1. rock salt MgS: HSE06@PBE calculated band gap E$_g$ 3.90 eV
2. A15 AuTa$_3$: r2SCAN+SOC calculated band gap E$_g$ 0.00 eV [experimental value: band gap = 0 eV (A15, a metal, no gap)]
3. rutile SnO$_2$ (space group P4$_2$/mnm, tetragonal): DFT-PBE calculated band gap E$_g$ 0.99 eV [experimental value: band gap = 3.7 eV (n-type)]
4. strontiofluorite (SrF$_2$): HSE06@PBE calculated band gap E$_g$ 9.10 eV
5. Al$_2$Ge (space group I4/mcm, tetragonal), fixed Hf$_2$Ge cell: DFT-PBEsol calculated band gap E$_g$ 0.00 eV
6. Ba (space group Im-3m): PBEsol+SOC calculated band gap E$_g$ 0.00 eV [experimental value: band gap = 0 eV (bcc, a metal, no gap)]
7. AlLiSi (space group F$\bar{4}$3m, cubic), at 2.5 GPa: DFT-HSE06 calculated band gap E$_g$ 0.65 eV
8. half-Heusler PtTiGe: WC+SOC calculated band gap E$_g$ 0.75 eV
9. AlPt$_5$P (space group P4/mmm, tetragonal), fixed Pt$_5$InP cell: optB88-vdW calculated band gap E$_g$ 0.00 eV
10. ZrSiC$_2$ (space group R3m, rhombohedral): DFT-PBEsol calculated band gap E$_g$ 0.94 eV
11. B2 AlCo, +2.25% [110] uniaxial strain: DFT-PBEsol calculated band gap E$_g$ 0.00 eV [experimental value: unstrained AlCo (Pm-3m): band gap = 0 eV (metallic, no gap)]
12. rock-salt CaSe (space group Fm-3m): HSE06@PBE calculated band gap E$_g$ 3.07 eV [experimental value: band gap = 3.85 eV (NaCl type, single crystal, 2 K, indirect, X conduction band to Γ valence band)]
13. hexagonal diamond Si (space group P63/mmc), +0.5% uniaxial strain along [11-20]: MS2 calculated band gap E$_g$ 0.81 eV [experimental value: unstrained Si (4-layer polytype, P63/mmc): band gap = 1.2 eV (optical transmission)]
14. AgMo$_3$ (space group Pm$\bar{3}$m, cubic): PBE+SOC calculated band gap E$_g$ 0.00 eV
15. Pd$_2$YSi$_2$ (space group I4/mmm, tetragonal): PBEsol+SOC calculated band gap E$_g$ 0.00 eV [experimental value: band gap = 0 eV (a metal, no gap)]
16. B1 NbC, at 4 GPa: DFT (LDA) calculated band gap E$_g$ 0.00 eV [experimental value: NbC (Fm-3m) at ambient pressure: band gap = 0 eV (a metal, no gap)]
17. zinc blende CdSe: DFT-HSE06 calculated band gap E$_g$ 1.56 eV [experimental value: band gap = 1.7 eV (sphalerite, 300 K, direct)]
18. β-Li$_3$N: PBE+D3(BJ) calculated band gap E$_g$ 1.25 eV [experimental value: Li3N (P6/mmm): band gap = 2.2 eV (300 K)]
19. antifluorite Be$_2$C, under biaxial strain of +1.5% in the (001) plane: GW (G0W0 from PBE) calculated band gap E$_g$ 1.72 eV
20. zinc-blende GaAs (space group F-43m), +2.4% uniaxial strain along [110], other dimensions held: GW (G0W0 from PBE) calculated band gap E$_g$ 0.82 eV [experimental value: unstrained GaAs (sphalerite, F-43m): band gap = 1.43 eV (at Γ)]
21. cubic CdS (space group F$\bar{4}$3m, cubic): DFT-r2SCAN calculated band gap E$_g$ 1.53 eV [experimental value: band gap = 2.53 eV (zincblende, 300 K, direct)]
22. ordered Cd$_{0.5}$Zn$_{0.5}$O (space group P3m1, trigonal): rSCAN calculated band gap E$_g$ 0.40 eV
23. BeH$_2$ (space group P4$_2$/mnm, tetragonal): DFT-r2SCAN calculated band gap E$_g$ 3.95 eV
24. ordered Mg$_{0.5}$Zn$_{0.5}$S$_{0.5}$Se$_{0.5}$ (space group P3m1, trigonal), at 1.5 GPa: revPBE calculated band gap E$_g$ 1.88 eV
25. RuMoNbC (space group P$\bar{6}$m2, hexagonal): BLYP calculated band gap E$_g$ 0.00 eV
26. L21 InAg$_2$Sc: LDA (VWN)+SOC calculated band gap E$_g$ 0.00 eV
27. rhombohedral perovskite AlLaO$_3$: HSE06@PBE calculated band gap E$_g$ 5.93 eV [experimental value: band gap = 5.6 eV (single crystal, optical measurement)]
28. LiHF$_2$ (space group R$\bar{3}$m, rhombohedral): HSE06@PBE calculated band gap E$_g$ 10.53 eV
29. rock salt NaF (space group Fm$\bar{3}$m, cubic): DFT-HSE06 calculated band gap E$_g$ 8.50 eV [experimental value: band gap = 11.0 eV]
30. ordered Mg$_{0.5}$Zn$_{0.5}$O (space group P$\bar{4}$m2, tetragonal), under biaxial strain of +0.8% in the (100) plane: DFT-PBEsol calculated band gap E$_g$ 1.85 eV [experimental value: Mg0.5Zn0.5O (alloy, P63mc): band gap = 4.5 eV (film)]
31. inverse perovskite Sr$_3$NSb, under biaxial strain of +1.6% in the (111) plane: WC calculated band gap E$_g$ 0.23 eV [experimental value: unstrained Sr3NSb (Pm-3m): band gap = 1.15 eV (powder, diffuse reflectance)]
32. omega-phase Ti, -0.5% [1$\bar{1}$00] uniaxial strain: DFT-PBEsol calculated band gap E$_g$ 0.00 eV [experimental value: unstrained Ti (P63/mmc): band gap = 0 eV (a metal, no gap)]